[r2SCAN] rutile TiO2 (P42/mnm, #136), (100) in-plane biaxial strain of +3%: volume = 10.6 Å³ per atom; vs observed: unstrained TiO2 (P42/mnm): volume 10.41 Å³/atom (diffraction)
[optB88-vdW] NbSbCl (P3m1, #156): volume = 22.8 Å³ per atom
[MEAM (force field)] MnCo2 (P-3m1, #164): volume = 11.3 Å³ per atom
[PBEsol] SiC (P3m1, #156): volume = 10.7 Å³ per atom; vs observed: SiC (R3m): volume 10.36 Å³/atom (diffraction)
[r2SCAN] Ga3Te2S (P-3m1), P-3m1 order with 33% unlike pairs: volume = 22.7 Å³ per atom
[r2SCAN+D3(BJ)] ZnTe (F-43m), +1% biaxial strain in the (001) plane: volume = 28.0 Å³ per atom; vs observed: unstrained ZnTe (F-43m): volume 28.22 Å³/atom (diffraction)
[LDA] Sc7CCl12 (R-3, #148), 8 GPa: volume = 17.4 Å³ per atom
[PET-MAD-S 1.6 (machine-learned potential)] VHfSi2 (P21/m, #11): volume = 15.0 Å³ per atom